- AlB2-type zirconium diboride (P6/mmm), -1.6% isotropic strain within the (11$\bar{2}$0) plane: DFT-PBEsol a 3.122 Å, c-axis lattice parameter 3.450 Å, theoretical density 6.368 g/cm³, average nearest-neighbor distance 2.023 Å, minimum distance from B to its nearest neighbors 1.790 Å, maximum first-shell bond length around boron 1.823 Å [lab value: unstrained ZrB2 (AlB2-type hexagonal (C32), P6/mmm): a = 3.167, c = 3.531 Å (ceramic, X-ray diffraction); unstrained ZrB2 (hexagonal, hP3, P6/mmm): density = 6.1 g/cm³]
- tetragonal Ge$_2$Si (I4$_1$/amd), +1% isotropic strain within the (001) plane: DFT-PBE strain energy per atom 1.861 meV per atom, mean in-plane normal stress in the tension-positive convention 1.294 GPa